Calculated properties

| compound | symmetry | system | experiment | functional | remark | result |
|---|---|---|---|---|---|---|
| alpha-titanium(III) chloride | No. 148 | sheet, 2-layer | - | rev-vdW-DF2 | - | vacuum work function 5.37 eV |
| monoclinic ordered Si₁.₅Ge₁.₅N₄ | No. 6 | - | - | PBE+D3(BJ) | doubtful: it includes the strain energy of another functional's geometry | energy relative to the composition-weighted average of Si₃N₄ and Ge₃N₄ in their P63/m forms 15.40 meV/atom |
| cubic Tl₆TaNbSe₈ | No. 215 | - | - | DFT-PBEsol | - | atomic volume 29.6 Å^3/atom |
| (100) C54-titanium disilicide surface | - | 4.8 Å thick film | - | DFT-PBEsol | - | mean nearest-neighbor separation 2.454 Å; slab thickness d between the centres of the outermost atoms 3.454 Å; minimum distance between any two atoms 2.432 Å |
| rock-salt zirconium mononitride | - | - | Poisson's ratio = 0.26, Debye temperature = 515 K (B1, calorimetric, computed per mole of metal atoms only, low-temperature specific heat) | DFT-PBEsol | - | νH 0.250; longitudinal sound speed in the polycrystalline material 8.107 km/s; polycrystalline transverse sound velocity 4.680 km/s; elastic Debye temperature θD 679.6 K |
| NbWTe4 | Cm | sheet, 2 layers | - | DFT-r2SCAN | - | vacuum work function 5.04 eV |
| rhombohedral copper chromium disulfide (CuCrS₂) | No. 160 | (112̄0) face, 3.5 Å thick film | - | DFT-r2SCAN | - | surface energy γ 0.59 J/m^2 |
| (110) fcc cobalt surface | - | 7.5 Å thick film | Co (fcc, Fm-3m): work function = 5 eV | DFT-PBE | - | vacuum work function 4.36 eV |
| CoCuGaAs | Pmn21 | (010) surface, 5.8 Å film | - | DFT-r2SCAN | - | N(E) within ~0.2 eV of EF 0.667 states/eV per atom |
| delafossite copper indium oxide | - | - | - | HSE03 | - | theoretical band gap 1.32 eV |
| V₆Ni₁₆Si₇ G-phase | - | Ge_Si defect (site 2 of 2), site fraction 1/7 | - | DFT-PBE | - | lattice parameter a 11.10 Å; average of the 8 shortest interatomic distances from the doping site 2.287 Å; relative variation of the volume per atom 1.189 % |
| CsCl-type cobalt aluminide | - | - | a = 2.86 Å (CsCl type), density = 6.04 g/cm³ (given as specific gravity) | DFT-PBEsol | - | lattice parameter a 2.830 Å; density 6.295 g/cc; mean nearest-neighbor separation 2.451 Å; minimum distance between any two atoms 2.451 Å |
| rhombohedral GaAlO₃ | No. 155 | - | - | PBE+D3(BJ) | - | atomic volume 9.3 Å^3/atom |
| tetragonal indium monotelluride (InTe) | No. 140 | (101) face, 10.8 Å thick film | - | DFT-PBEsol | - | mean nearest-neighbor separation 2.876 Å; slab thickness d between the centres of the outermost atoms 9.014 Å; minimum distance between any two atoms 2.669 Å |
| orthorhombic Sn₂SiGeO₈ | No. 71 | - | - | DFT-HSE06 | doubtful: it includes the strain energy of another functional's geometry | energy relative to the composition-weighted average of SnGeO₄ and SnSiO₄ in their Immm forms -8.686 meV/atom |
| FeCo4Ni3 | P-4m2 | neutral Ni-on-Fe antisite, 32-atom cell | - | DFT-PBEsol | - | average nearest-neighbor outward relaxation at the defect site -0.004 Å; max. displacement of host atoms 0.017 Å |
| rhombohedral antimony sulfide (Sb₂S₃) | No. 166 | sheet, 2-layer | bulk Sb2S3 (antimonite, Pnma): band gap = 1.7 eV | r²SCAN+D3(BJ) | - | theoretical band gap 0.75 eV |
| orthorhombic Al₄BSb₂As₃ | No. 44 | - | - | DFT (LDA) | doubtful: it includes the strain energy of another functional's geometry | formation energy from the elements -0.12 eV/atom |
| YScN2 | Pmmn | neutral N vacancy (next to 4 Sc and 2 Y), 32-atom cell | - | DFT-r2SCAN | - | average nearest-neighbor outward relaxation at the defect site 0.086 Å; max. displacement of host atoms 0.118 Å |
| (010) orthorhombic Ga₂AlN₃ surface | No. 44 | 14.3 Å thick film | - | revPBE | - | ionization potential 5.72 eV |
| rhombohedral CdMgAl₃GaO₈ | No. 160 | - | - | DFT (LDA) | doubtful | hole conductivity effective mass (directional harmonic mean) 1.259 mₑ |
| CoNi2 | P-3m1 | (0001) surface, 12.0 Å film | - | DFT-r2SCAN | - | vacuum work function 4.72 eV |
| tetragonal FeNi₂ | No. 139 | - | - | DFT-r2SCAN | - | N(E) within ~0.4 eV of EF 0.704 states/eV per atom; DOS spin polarization near EF -61.96 %; largest single-site spin moment (m_max) 2.882 μB |
| hexagonal titanium monoselenide (TiSe) | No. 194 | - | TiSe (phase not stated): formation enthalpy = -222 kJ/mol (298.15 K, provisional value, uncertainty 42 kJ/mol, phase homogeneity range uncertain, calorimetry) | DFT-PBEsol | - | formation energy from the elements -1.21 eV/atom |
| tetragonal WSiO₄ | No. 109 | - | - | DFT-r2SCAN | - | atomic volume 9.4 Å^3/atom |
| orthorhombic ordered SnS₁.₅Se₀.₅ | No. 44 | neutral S_Se defect, 24-atom supercell, referenced to the pure elements | - | PET-MAD-S 1.6+D3(BJ) (machine-learned potential) | - | formation energy E_f -0.26 eV |
| rhombohedral magnesium zirconate (MgZrO₃) | No. 161 | (112̄0) face, 8.0 Å thick film | - | DFT-PBEsol | - | electron affinity χ 2.72 eV |
| rhombohedral Li₂PNO₆ | No. 155 | - | - | MACE-MPA-0 (machine-learned potential) | - | Voigt–Reuss–Hill shear modulus 11.58 GPa; Hill-averaged Young's modulus 30.55 GPa; elastic constant C11 64.73 GPa; elastic constant C12 26.57 GPa; elastic constant C13 3.55 GPa; elastic constant C33 60.46 GPa |
| (112̄0) rhombohedral ordered ZnS₀.₆Se₀.₄ surface | No. 160 | 7.9 Å thick film | - | DFT-PBE | - | electron affinity χ 3.72 eV |
| trirutile magnesium antimonate | - | neutral Sb_Mg defect, supercell size: 36 atoms | - | PW91 | - | theoretical E_LUMO − E_HOMO 0.000 eV |
| CaPd₂As₂ | - | (100) film, approximately 9 Å thick, indexed in the ordered unit cell, with P on the outermost As sites | - | DFT-PBEsol | - | vacuum work function 4.08 eV |
| sodium hydroxide (NaOH) | - | P_O defect in a sheet, P doping level: 25% | - | DFT (LDA) | doubtful | vacuum work function 4.78 eV |